Simulation summary

We ran DFT-PBEsol on neutral H in an interstitial position (H_i) in Ga2Al2PAs3 (Pmm2) (32-atom cell) (remark: doubtful: the moment doesn't fit the electron count, so bands are partly filled on this k-mesh) and found that its theoretical largest energy gap near the Fermi level is 0.820 eV and its theoretical HOMO-LUMO gap is 0.000 eV.
When Cl substituting for O (ClO) in MgHOF (Pnma) (1 in 8) is calculated with hybrid DFT (HSE06), the theoretical largest energy gap near the Fermi level is 5.829 eV and the theoretical HOMO-LUMO gap is 0.000 eV.
When the In2SbBi (110) surface (I-42d) (9.4 Å film) is calculated with PET-OMAD-S (machine-learned potential), the surface energy is 0.35 J/m².
We ran DFT (r2SCAN) on the Hf3C2N (10-10) surface (P-3m1) (5.6 Å film) and found that its electronic DOS in a window of about ±0.2 eV centered on the Fermi energy is 0.561 states/eV per atom.
We ran hybrid DFT (HSE06) on PbSnO3 (R3c) and found that its theoretical band gap is 2.84 eV. Experiment gives PbSnO3 (Fd-3m) a band gap of 2.8 eV (powder, UV-vis diffuse reflectance).
We ran hybrid DFT (HSE06) on Sc6ZnSb2 (P-62m) and found that its electronic DOS in a window of about ±0.4 eV centered on the Fermi energy is 0.743 states/eV per atom.
When P substituting for N (PN) (next to 3 Mg and 3 Ta) in Mg4Ta3MnN8 (R-3m) (1 in 16) is calculated with DFT-PBEsol, the substitutional energy is 4.27 eV.
When As substituting for Ge in Sr2Au4Al3Ge (P-4m2) (1 in 4) is calculated with hybrid DFT (HSE06), the substitutional energy is -0.09 eV.
When Ba4BiTeO (Cmcm) is calculated with SOGGA11, the electronic DOS in a window of about ±0.4 eV centered on the Fermi energy is 0.686 states/eV per atom.
When TiRhCu (Cmcm) is calculated with PET-OMat-S (machine-learned potential), the Debye temperature ΘD from the average sound velocity is 320.7 K.
We ran DFT-PBEsol on the Ag2Cu5 (001) surface (I4/mmm) (11.9 Å film) and found that its surface energy is 1.10 J/m².
We ran SOGGA on Zn2WO4 (C2/c) (remark: doubtful: it includes the strain energy of another functional's geometry) and found that its E_form is -1.56 eV atom⁻¹.
We ran DFT-PBEsol on IrPtPd2Ge4 (Pm) and found that its average volume per atom is 15.7 Å3/atom.
When a neutral Ga interstitial in Ca3Ga2Ge2 (Immm) (35-atom cell, from the pure elements) is calculated with r²SCAN+SOC (remark: doubtful: it includes the strain energy of another functional's geometry), the defect formation enthalpy ΔHf is 1.77 eV.
When Ga substituting for Zn (GaZn) (site 6 of 6) in CuZn3InS5 (P1) (1 in 12) is calculated with DFT (r2SCAN), the unit-cell edge length a is 6.317 angstrom, the length of lattice vector b is 6.673 angstrom, the c lattice constant is 10.25 angstrom, the avg. dopant–NN distance (4 neighbors) is 2.323 angstrom and the volume change per atom is 0.956 %.
We ran DFT-PBEsol on MgY2Cd4 (C2/m) and found that its electronic DOS in a window of about ±0.4 eV centered on the Fermi energy is 0.651 states/eV per atom, its GH is 23.29 GPa, its Young's modulus E in the Hill approximation is 62.10 GPa, its ω_max(Γ) of the simulation cell is 269.2 cm-1, its ν_VRH is 0.333 and its longitudinal wave velocity of the polycrystalline aggregate is 3.753 km/s.
We ran DFT-PBEsol on MgCdHg2Te4 (I-42m) and found that its theoretical largest energy gap near the Fermi level is 0.286 eV and its theoretical HOMO-LUMO gap is 0.286 eV.
When a (110) slab of MnFeAl2 (about 8 Å thick, with Co for the outermost Fe) is calculated with hybrid DFT (HSE06), the electronic DOS in a window of about ±0.2 eV centered on the Fermi energy is 0.335 states/eV per atom, the spin polarisation in the vicinity of the Fermi level is -7.53 % and the largest local spin magnetic moment μ_spin is 3.876 μ_B.
When GaAlS3 (Pnma) is calculated with DFT (r2SCAN), the me* is 0.55 mₑ.
We ran HSE06+D3 on a free-standing 2D crystal of SrCaI4 (P2/m) (1 layer) and found that its mean nearest-neighbour distance is 3.181 angstrom, its thickness d from the bottommost to the topmost atom is 3.602 angstrom, its unit-cell edge length a is 4.646 angstrom and its length of lattice vector b is 8.075 angstrom.
When neutral S on the Mo site (SMo) in NbMoS2Se2 (P-6m2) (24-atom cell, from the pure elements) is calculated with r²SCAN+rVV10 (remark: doubtful: it includes the strain energy of another functional's geometry), the defect formation enthalpy ΔHf is 4.81 eV.
When Ga substituting for Rh in Rh3Se8 (R-3) (1 in 9) is calculated with vdW-DF-cx, the electronic DOS in a window of about ±0.4 eV centered on the Fermi energy is 0.351 states/eV per atom.
When Hf substituting for Ti (HfTi) in TiNiGe (P4/nmm) (1 in 8) is calculated with DFT (r2SCAN), the unit-cell edge length a is 3.685 angstrom, the c lattice constant is 6.241 angstrom, the avg. dopant–NN distance (9 neighbors) is 2.720 angstrom and the volume change per atom is 1.418 %.
We ran HSE03 on a free-standing 2D crystal of ZrTi2Sn2Se10 and found that its conduction band minimum below the vacuum level is 5.28 eV.